monoclinic HgBaTe2 (No. 12); HSE06; calculated minimum vertical gap between the valence and conduction bands 1.86 eV
triclinic Co4Cs4O9 (No. 1); r2SCAN+U; calculated minimum vertical gap between the valence and conduction bands 1.34 eV
orthorhombic MnO3Cl (No. 36); PBE; calculated minimum vertical gap between the valence and conduction bands 2.12 eV
tetragonal V2MnF6 (No. 136); r2SCAN+U; calculated minimum vertical gap between the valence and conduction bands 2.13 eV
K2HgTe (Fm-3m); HSE06; calculated minimum vertical gap between the valence and conduction bands 2.37 eV
Mn2V4O13 (P-1); r2SCAN+U; calculated minimum vertical gap between the valence and conduction bands 1.65 eV
Ba2NdAlO5 (P21); HSE06 (remark: 4f levels left out); calculated minimum vertical gap between the valence and conduction bands 5.31 eV
rhombohedral Zn2NCl (No. 166); HSE06; calculated minimum vertical gap between the valence and conduction bands 1.65 eV; vs experiment: Zn2NCl (Pna21): band gap 3.21 eV
rhombohedral K3SbSe4 (No. 161); HSE06; calculated minimum vertical gap between the valence and conduction bands 2.45 eV
rhombohedral SnPtI6 (No. 146); HSE06; calculated minimum vertical gap between the valence and conduction bands 1.30 eV
Li6BeON2 (R-3m); HSE06; calculated minimum vertical gap between the valence and conduction bands 3.82 eV; D_calc 1.78 g cm⁻³
tetragonal SnMnSr4O8 (No. 123); r2SCAN+U; calculated minimum vertical gap between the valence and conduction bands 0.82 eV